| Formula | Space group | System | Method | Remark | Result | observed |
|---|---|---|---|---|---|---|
| orthorhombic ZnCaSrS3 | Cmcm, No. 63 | - | r2SCAN | - | V/N 23.4 Å3/atom | - |
| 3R-GaSe | - | +0.8% uniaxial strain along [1-100] | LDA | - | V/N 24.1 Å3/atom | unstrained GaSe (P63/mmc): volume = 24.24 Å³/atom (diffraction) |
| tetragonal SeO3 | P-421c, No. 114 | - | SevenNet-l3i5+D3(BJ) (machine-learned potential) | - | V/N 15.4 Å3/atom | volume = 15.32 Å³/atom (diffraction) |
| monoclinic Ti3Ta2 | C2/m, No. 12 | - | EAM (force field) | - | Voigt–Reuss–Hill shear modulus 46.61 GPa; VRH Young's modulus 125.1 GPa; Poisson's ratio (Hill) 0.342; longitudinal acoustic velocity (polycrystalline average) 4.547 km s⁻¹; isotropic aggregate VS 2.228 km s⁻¹; θD from the mean sound velocity 284.9 K | - |
| monoclinic Bi3PtNi | P21/m, No. 11 | +1.5% uniaxial strain along [001] | PBEsol | - | DOS within ~0.2 eV of EF 0.494 states/eV per atom; E(ε) − E(0) 0.670 meV per atom; stress along the uniaxial loading direction (positive for tension) 0.761 GPa | - |
| hexagonal AlHf4C2Se | P-6m2, No. 187 | +1.5% biaxial strain in the (0001) plane, other dimensions held | PBEsol | - | DOS within ~0.2 eV of EF 0.193 states/eV per atom; E(ε) − E(0) 7.733 meV per atom; average in-plane normal stress (+ tensile, − compressive) 5.441 GPa | - |
| rhombohedral Ti2W3Ta2 | R-3m, No. 166 | on the lattice of Ta2W3Mo2 | r2SCAN | - | DOS within ~0.2 eV of EF 1.159 states/eV per atom; Voigt–Reuss–Hill shear modulus 67.49 GPa; VRH Young's modulus 184.0 GPa; elastic modulus C11 322.8 GPa; elastic modulus C12 171.3 GPa; elastic modulus C13 181.8 GPa | - |
| orthorhombic tridymite (SiO2) | C2221, No. 20 | - | N12 | doubtful | hole eff. mass (directional harmonic avg.) 2.064 mₑ | - |